{"formula": "HfN₃Zr₂", "sg": "P-3m1", "xc": "PBEsol", "average DOS within approximately ±0.2 eV of the Fermi level [states/eV per atom]": 0.307}
{"formula": "TlTiOSe", "sg": "Pmm2", "xc": "LDA", "volume per atom [Å3/atom]": 21.5}
{"formula": "NiPdRuSi₆", "sg": "Imm2", "xc": "optB88-vdW", "heat of formation [eV atom⁻¹]": -0.20}
{"formula": "D022 Pt₃V", "case": "-3% uniaxial strain along [110], other dimensions held", "xc": "PET-OMat-S (machine-learned potential)", "E(ε) − E(0) [meV per atom]": 19.37, "uniaxial stress (tension positive) [GPa]": -14.64}
{"formula": "Cd₆S₃Se₂Te", "sg": "Cm", "case": "-0.8% uniaxial strain along [010]", "xc": "Stillinger-Weber (force field)", "E(ε) − E(0) [meV per atom]": 0.462, "uniaxial stress (tension positive) [GPa]": -0.674}
{"formula": "ordered Ta₀.₅Nb₀.₅C", "sg": "C2/m", "case": "+0.8% uniaxial strain along [001]", "xc": "PET-OMat-S (machine-learned potential)", "volume per atom [Å3/atom]": 11.4}
{"formula": "AgCdN", "sg": "P6₃/mmc", "xc": "PET-OMat-S (machine-learned potential)", "heat of formation [eV atom⁻¹]": 0.87}
{"formula": "H₃NaNbO", "sg": "P-1", "xc": "PET-MAD-S 1.6 (machine-learned potential)", "volume per atom [Å3/atom]": 11.5}
{"formula": "B2 InNi", "xc": "SevenNet-0 (machine-learned potential)", "heat of formation [eV atom⁻¹]": -0.12, "expt.": "InNi (P6/mmm): formation enthalpy = -0.245 eV per atom (at 298 K)"}
{"formula": "rocksalt zirconium nitride", "sg": "Fm-3m", "xc": "LDA", "bulk modulus B_0 [GPa]": 284, "expt.": "bulk modulus = 248 GPa"}
{"formula": "AlBN2", "sg": "P-4m2", "case": "-3.6% biaxial strain in the (001) plane", "xc": "LDA", "remark": "without LO-TO splitting", "top zone-centre optical mode [1/cm]": 1004}
{"formula": "OZr₃", "sg": "P6₃22", "case": "-0.5% uniaxial strain along [11-20]", "xc": "MACE-MPA-0 (machine-learned potential)", "E(ε) − E(0) [meV per atom]": 0.217, "uniaxial stress (tension positive) [GPa]": -0.751}
{"formula": "CGe₂Si₅Sn₂", "sg": "Imm2", "case": "at 3 GPa", "xc": "PBEsol", "longest Ge–X distance (X = first-shell neighbor) [Å]": 2.405, "volumetric strain [%]": -3.303}
{"formula": "wurtzite AlN", "sg": "P63mc", "case": "+1.6% biaxial strain in the (11-20) plane", "xc": "PBEsol", "volume per atom [Å3/atom]": 10.7, "expt.": "unstrained AlN (P63mc): volume = 10.43 Å³/atom (diffraction)"}
{"formula": "AgH₈InRb₄", "sg": "Cmmm", "xc": "PBE", "volume per atom [Å3/atom]": 23.9}
{"formula": "CsCl-type MgRh", "xc": "SCAN", "volume per atom [Å3/atom]": 14.6, "expt.": "volume = 14.88 Å³/atom (diffraction)"}
{"formula": "SrIBr", "sg": "P4/nmm", "case": "at 1.5 GPa", "xc": "GW (G₀W₀@PBE)", "calculated smallest direct gap [eV]": 4.904, "expt.": "SrIBr (Pnma) at ambient pressure: optical gap = 5.7 eV (78 K)"}
{"formula": "Ni₂Si (dinickel silicide)", "sg": "Pnma", "xc": "PBEsol", "average DOS within approximately ±0.4 eV of the Fermi level [states/eV per atom]": 0.413}
{"formula": "Ta4CN3", "sg": "Cmmm", "xc": "MACE-MPA-0 (machine-learned potential)", "heat of formation [eV atom⁻¹]": -0.88}
{"formula": "Ge₅Si₉", "sg": "Cm", "xc": "PET-MAD-S 1.6 (machine-learned potential)", "G_VRH [GPa]": 50.27, "Young's modulus (Voigt–Reuss–Hill average) [GPa]": 125.0, "Poisson's ratio (Voigt–Reuss–Hill average)": 0.244, "empirical Vickers hardness estimate [GPa]": 7.590, "longitudinal sound velocity v_l (polycrystalline) [km s⁻¹]": 6.532, "polycrystalline transverse sound velocity [km s⁻¹]": 3.803}
{"formula": "IrMoO₅", "sg": "Amm2", "case": "+0.8% biaxial strain in the (001) plane", "xc": "PBEsol", "remark": "doubtful", "average DOS within approximately ±0.2 eV of the Fermi level [states/eV per atom]": 0.276}
{"formula": "AlIr", "sg": "P3m1", "case": "-2% biaxial strain in the (0001) plane", "xc": "r²SCAN", "average DOS within approximately ±0.2 eV of the Fermi level [states/eV per atom]": 0.512}
{"formula": "famatinite Cu3SbS4", "sg": "I-42m", "case": "+0.75% biaxial strain in the (001) plane", "xc": "PBEsol", "remark": "doubtful", "average DOS within approximately ±0.2 eV of the Fermi level [states/eV per atom]": 0.251}
{"formula": "Bi₂CaPb₂", "sg": "P-3m1", "xc": "PBEsol", "average DOS within approximately ±0.2 eV of the Fermi level [states/eV per atom]": 0.440}
{"formula": "CsScMo₂O₈ (cesium scandium molybdate)", "sg": "P-3m1", "xc": "PBE", "unit-cell parameter a [Å]": 5.881, "c [Å]": 8.398, "ρ_calc [g/cm³]": 3.286, "mean distance to the closest neighbouring atom [Å]": 1.932, "minimum distance from Sc to its nearest neighbors [Å]": 2.104, "longest Sc–X distance (X = first-shell neighbor) [Å]": 2.104}
{"formula": "D023 hafnium trialuminide", "xc": "r²SCAN", "average DOS within approximately ±0.2 eV of the Fermi level [states/eV per atom]": 0.272, "T_m [K]": 1774, "expt.": "melting point = 1863 K (assessed phase diagram)"}
{"formula": "Co₄PSn", "sg": "P-6m2", "xc": "SevenNet-0 (machine-learned potential)", "heat of formation [eV atom⁻¹]": -0.03}
{"formula": "ZrSi", "sg": "Fm-3m", "case": "on the lattice of ZrAs", "xc": "PBEsol", "bulk modulus B_0 [GPa]": 104}
{"formula": "AuBr₄Sc", "sg": "C2/m", "xc": "LDA", "remark": "without LO-TO splitting", "top zone-centre optical mode [1/cm]": 267}
{"formula": "CdV₂O₆ (cadmium metavanadate)", "sg": "C2/m", "xc": "PBE0", "calculated E_gap [eV]": 4.83}
{"formula": "BiSbSe₃", "case": "isolated sheet", "xc": "r²SCAN", "VBM depth below vacuum [eV]": 5.72}
{"formula": "GeInNi₂", "sg": "Fm-3m", "xc": "MACE-MPA-0 (machine-learned potential)", "lowest ω_opt(Γ) (< 0 if imaginary) [1/cm]": 77.50}